PBEsol gives Sr2ZrPd3Sb4 (space group P-4m2) an a-axis lattice constant of 4.544 Å, a lattice constant c of 11.56 Å, a ρ_calc of 7.462 g/cm3 and an average distance from each atom to its closest neighbor of 2.856 Å. r2SCAN predicts that A15 V3Sn (space group Pm-3n) (-0.5% biaxial strain in the (111) plane) has an a-axis lattice constant of 4.932 Å, a ρ_calc of 7.516 g/cm3, an average distance from each atom to its closest neighbor of 2.539 Å, a shortest center-to-vertex distance in the V coordination polyhedron of 2.466 Å, a distance from V to its farthest first-shell neighbor of 3.053 Å and a lattice strain Δd/d_0 of the (111) planes of 0.824 %. Experimentally, unstrained V3Sn (Pm-3n) has a = 4.98 Å (diffraction).